D019 MoIr3, +1.2% (11-20) biaxial strain by r²SCAN => computed bandgap energy 0.00 eV
rutile magnesium fluoride, applied [001]–[110] shear of +4.5% by GW (G0W0 from PBE) => computed bandgap energy 11.35 eV [experiment: unstrained MgF2 (P42/mnm): optical gap = 11.8 eV (single crystal, approximate one-photon absorption edge)]
FeCoS2 (space group P-4m2) by PBEsol+DMFT => computed bandgap energy 0.00 eV
MgCd2Zn2O5 (space group R3m), -1% biaxial strain in the (10-10) plane by HSE06 => computed bandgap energy 1.78 eV
Al2 As2 Cs2 S1 (space group #12) by HSE06 => computed bandgap energy 2.30 eV
C1 Nb1 Ta1 (space group #69) by WC => computed bandgap energy 0.00 eV
Ce2Ru2Zn (space group Immm) by LDA (VWN) => computed bandgap energy 0.00 eV
K2InBiIBr5 (space group P1) by DD-r²SCANH+SOC => computed bandgap energy 1.41 eV
Al3 Co1 Cu1 Ni1 (space group #156), under biaxial strain of +1.6% in the (11-20) plane, other dimensions fixed by MS-PBEl => computed bandgap energy 0.00 eV
Pd5 Tl1 (space group #65) by HISS => computed bandgap energy 0.00 eV
Zn2HgPI3 (space group Pm) by r²SCAN+SOC => computed bandgap energy 1.92 eV
Br4 I2 Rb2 Se1 (space group #12) by evGW0@r²SCAN => computed bandgap energy 2.80 eV
Ir1 Li1 Nb1 (space group #189) by SG4 => computed bandgap energy 0.00 eV
SnC (space group Imm2) by HSE03 => computed bandgap energy 0.00 eV
Cd6 S5 Te1 (space group #8) by GW (G0W0 from PBE) => computed bandgap energy 1.08 eV
BaTiP2O8 (space group P-3m1) by HSE06 => computed bandgap energy 4.16 eV [experiment: BaTiP2O8 (phase not stated): band gap = 3.8 eV (298 K)]
Sb4 Se7 Sn1 (space group #164) by rVV10 => computed bandgap energy 0.00 eV
Br2 Cl2 Ge1 In2 (space group #71) by M08-HX => computed bandgap energy 4.26 eV
ScIn3GaN5 (space group R3m), -0.75% biaxial strain in the (0001) plane by mTASK => computed bandgap energy 1.25 eV
KAg2AsCl6 (space group R-3) by HSE06 => computed bandgap energy 4.27 eV
InGaSe2 (space group Pmn21) by HSE12s => computed bandgap energy 1.35 eV
2H-tungsten ditelluride, +2.4% (0001) biaxial strain by evGW0@PBEsol => computed bandgap energy 0.85 eV [experiment: WTe2 (Pmn21): band gap = 0.07 eV (nanostructure, 1 layer, micro-focus laser ARPES at 30-40 K)]
Au2 Hg1 S1 Se3 Sn1 (space group #8) by PBEsol => computed bandgap energy 0.00 eV
indium(III) telluride (In2Te3) (space group #11) by r²SCAN => computed bandgap energy 0.56 eV [experiment: In2Te3 (F-43m): band gap = 1.04 eV (298 K, indirect)]
Au2 Bi2 Cs1 K2 Rb1 (space group #6) by r²SCAN+D3(BJ)-ATM => computed bandgap energy 0.98 eV
Mg1 Ti1 Zr2 (space group #123) by HISS+SOC => computed bandgap energy 0.00 eV
potassium hexaiodotellurate (K2TeI6) (space group #225) by r²SCAN50 => computed bandgap energy 3.64 eV [experiment: K2TeI6 (P21/c): optical gap = 1.38 eV (optical)]
Al2 In1 N3 (space group #9) by MS1 => computed bandgap energy 2.28 eV
As1 Ga4 N1 P2 (space group #160) by r²SCAN0 => computed bandgap energy 0.47 eV
Li1 P1 Sr1 (space group #187), under biaxial strain of +2.4% in the (11-20) plane, other dimensions fixed by r²SCAN => computed bandgap energy 1.05 eV
Na1 S2 Sc1 (space group #166), keeping the ScCuS2 lattice by HSE06 => computed bandgap energy 3.30 eV
MgB2C2 (space group Pnnm) by HSE06 => computed bandgap energy 2.22 eV